Computed values

Ge3Si3N8 [P-6], neutral H interstitial, 28-atom cell by PBE → computed largest energy gap near the Fermi level 3.252 eV, computed energy of the lowest unoccupied state relative to the highest occupied state 0.000 eV
monoclinic Ag<sub>2</sub>CO<sub>3</sub> by SevenNet-0 (machine-learned potential) → V/N 13.5 Å³/atom [measured: volume = 12.57 Å³/atom (diffraction)]
wurtzite AlSb by PBE0@PBE → computed lowest direct bandgap 2.258 eV [measured: AlSb (F-43m): smallest direct gap = 2.22 eV (300 K)]
wurtzite BAs [P63mc], Sn substituting for As, under -2% of biaxial strain in the (0001) plane, 1 in 18 by PBE → ΔE<sub>sub</sub> 2.25 eV